Simulation summary

formula & symmetry & system & functional & calculated E$_{g}$ [eV] & lab value \\
\hline
monoclinic Mo$_{3}$S$_{4}$SeTe & Cm & isolated sheet, 3-layer & r2SCAN+D3(BJ) & 0.50 & - \\
monoclinic AlGaS$_{3}$ & C2/m & (001)-oriented surface, thickness t = 13.8 Å & HSE06@PBE & 2.36 & - \\
4H-tin disulfide & - & isolated sheet, 3-layer & HSEsol & 2.08 & bulk SnS2 (4-layer polytype, P63mc): band gap = 2.22 eV (optical absorption) \\
trigonal ordered Hg$_{0.5}$Cd$_{0.5}$Se & P3m1 & (11$\bar{2}$0)-oriented surface, thickness t = 6.6 Å & PBE+D4 & 1.45 & - \\
indium antimonide & - & (110)-oriented surface, thickness t = 11.7 Å & TPSS & 0.66 & bulk InSb (F-43m): band gap = 0.16 eV \\
hexagonal diamond silicon & - & (11$\bar{2}$0)-oriented surface, H-terminated 11.4 Å slab & PW91 & 1.24 & bulk Si (4-layer polytype, P63/mmc): band gap = 1.2 eV (optical transmission) \\
H2ZnO2 & P-3m1 & - & PBEsol+D3(BJ)+U & 2.90 & - \\
cubic perovskite NbSrO$_{3}$ & - & - & revPBE & 0.00 & - \\
2H-zinc sulfide & - & - & PBE & 2.27 & band gap = 3.91 eV (2H, 2 K, gap at Gamma) \\
cubic boron arsenide & - & (110)-oriented surface, thickness t = 6.7 Å & HSE06@PBE & 1.19 & BAs (cubic, F-43m): band gap = 2.1 eV (single crystal, (110) face, approximate, interior of cleaved surface, p-type, possible tip-induced band bending, scanning tunnelling spectroscopy) \\
monoclinic GaInZnTe$_{4}$ & C2 & - & HSEsol & 1.67 & - \\
tetragonal MgCuFeMo & P4mm & - & PBEsol & 0.00 & - \\
α-quartz silica & - & - & HSE06+D3(BJ) & 7.67 & band gap = 9.0 eV (quartz, approximate) \\
monoclinic ordered Sn$_{0.5}$Ge$_{0.5}$Se & P2$_{1}$/m & - & HSE06@PBE & 0.99 & - \\
rhombohedral ordered In$_{0.5}$Al$_{0.5}$P$_{0.5}$As$_{0.5}$ & R3m & (11$\bar{2}$0)-oriented surface, thickness t = 6.1 Å & r2SCAN & 0.72 & - \\
orthorhombic ordered Sn$_{0.5}$Ge$_{0.5}$ & Fmmm & - & LDA & 0.00 & - \\
monoclinic Hf$_{3}$Si$_{3}$N$_{8}$ & Pm & - & HSE06@PBE & 3.55 & - \\
rhombohedral RuRe & R$\bar{3}$m & (10$\bar{1}$0)-oriented surface, thickness t = 6.3 Å & PBEsol & 0.00 & - \\
TiBi2AlO6 & R-3 & (11-20) surface, 8.3 Å film & PBEsol & 0.00 & - \\
tetragonal GeSi$_{5}$ & I$\bar{4}$m2 & (100)-oriented surface, H-terminated 5.9 Å slab & HSE06@PBE & 2.20 & - \\
orthorhombic SnHfO$_{4}$ & Cmmm & (100)-oriented surface, thickness t = 6.8 Å & PBE & 1.79 & - \\
β-Si3N4 & P63/m & - & HSE06@PBE & 5.79 & Si3N4 (amorphous): band gap = 5.0 eV (stoichiometric) \\
rock salt tin antimonide & - & (110)-oriented surface, thickness t = 8.6 Å & PBEsol & 0.00 & bulk SnSb (alloy, R-3m): band gap = 0 eV (metallic, no gap) \\
orthorhombic ordered Ge$_{0.25}$Si$_{0.75}$O$_{2}$ & Cmmm & - & HSE06@PBE & 5.94 & - \\
orthorhombic Ga$_{3}$PAsSb & Imm2 & (100)-oriented surface, thickness t = 6.0 Å & HSEsol & 0.00 & - \\
Co3Fe2Ni & Pmm2 & (110) surface, 8.1 Å film & PBE & 0.00 & - \\
PtZr$_{3}$SeS$_{7}$ & - & isolated sheet & GLLB-SC & 1.46 & - \\
Mg2Ga3AlO8 & R-3m & - & HSE06@PBE & 5.24 & - \\
beta-germanium nitride & P6$_{3}$/m & (0001)-oriented surface, thickness t = 4.6 Å & HSE06@PBE & 1.44 & - \\
cubic SnPd$_{2}$Li & Fm$\bar{3}$m & (110)-oriented surface, thickness t = 8.9 Å & r2SCAN+rVV10 & 0.00 & - \\
tetragonal Ba$_{2}$Te$_{3}$ & I4$_{1}$md & (110)-oriented surface, thickness t = 4.7 Å & HSE06 & 1.97 & - \\
tetragonal ordered Hf$_{0.5}$Ti$_{0.5}$O$_{2}$ & I$\bar{4}$m2 & - & GLLB-SC & 4.44 & Hf0.5Ti0.5O2 (orthorhombic, Pbcn): optical gap = 3.42 eV (film, annealed, indirect allowed transition, XPS Hf:Ti 0.38:0.62, optical absorption) \\